Formula  Symmetry  System  Theory  Remark  Result  expt.
Pt7Cu  Fm-3m  +3% equibiaxial strain in (001)  DFT (r2SCAN)  -  cell volume per atom 15.2 Å³ per atom  unstrained Pt7Cu (Fm-3m): volume = 14.77 Å³/atom (diffraction)
LaC2  Fm-3m  -  MACE-MPA-0 (machine-learned potential)  -  stiffness matrix element C11 34.30 GPa; stiffness matrix element C12 63.34 GPa; stiffness matrix element C44 -177.2 GPa  -
Si2Ge3  R3m  at 4.5 GPa  Tersoff (force field)  -  cell volume per atom 20.5 Å³ per atom  -
ordered Zn0.75Cd0.25IrRhAl  P-43m  at the lattice parameters of Mg3CdIr4Rh4Al4  DFT (PBEsol)  -  computed band-gap energy 0.00 eV  -
Mg5PdIn2  I4/mmm  -1% equibiaxial strain in (001)  hybrid DFT (HSE06)  doubtful  electronic DOS in a window of about ±0.2 eV centered on the Fermi energy 0.368 states/eV per atom  -
NaZnI3  C2/m  -  hybrid DFT (HSE06)  -  computed lowest direct band-gap energy E_dir 3.623 eV; median energy of optical transitions 7.346 eV  -
orthorhombic Bi2Se3  Pnma  +1.5% uniaxial strain along [010]  GFN1-xTB (tight binding)  doubtful: it relaxed to a cell whose proportions differ from the given one's by over 8%  strain energy Es 1.078 meV/atom; uniaxial stress (tension positive) 0.902 GPa  -
ordered Mg0.75Cd0.25O  R-3m  -  DFT (r2SCAN)  -  a 3.049 Å; cell parameter along the c axis 60.90 Å; calculated density 5.068 g/cm^3; mean nearest-neighbour (NN) spacing 2.141 Å  -
Hf3Pd5  P4/mmm  -  DFT (r2SCAN)  -  compression modulus 174 GPa  -
Cu2CrS4  I-42m  -  r2SCAN+rVV10  -  cell volume per atom 19.3 Å³ per atom  -
ordered MgZr0.5Ti0.5O3  R3  -  SevenNet-0 (machine-learned potential)  -  cell volume per atom 11.2 Å³ per atom  -
AgAuZnSiTe4  I-4  -  MS2  doubtful: it includes the strain energy of another functional's geometry  formation energy -0.07 eV atom⁻¹  -
beta-Y2Si2O7  C2/m  -  HSE06+BSE  -  lowest direct exciton binding energy 0.801 eV; n(589 nm) with excitonic effects 1.764  Y2Si2O7 (phase not stated): refractive index = 1.738 (at 589 nm, middle principal value)
CuIn4AlTe8  P-42m  -  PET-OMat-S (machine-learned potential)  -  VRH shear modulus G 13.44 GPa; VRH Young's modulus 33.77 GPa; stiffness matrix element C11 34.32 GPa; stiffness matrix element C12 16.25 GPa; stiffness matrix element C13 18.23 GPa; stiffness matrix element C33 33.81 GPa  -
VRuCoNi  Pmmm  on the lattice of VRuCoPt  DFT (PBEsol)  -  compression modulus 153 GPa  -
Ir7Co  Fm-3m  -  hybrid DFT (HSE06)  without LO-TO splitting  highest phonon wavenumber at q = 0 (without LO–TO splitting) 224 1/cm  -